First-principles data

HSE06 predicts that monoclinic lithium stannate in C2/c, #15 has a volume of 10 Å³/atom. r2SCAN+rVV10 gives orthorhombic CuLi2P in Cmcm, #63 a volume of 14 Å³/atom. When CuLi2P (P-3m1) is measured, the volume is 13.68 Å³/atom (diffraction).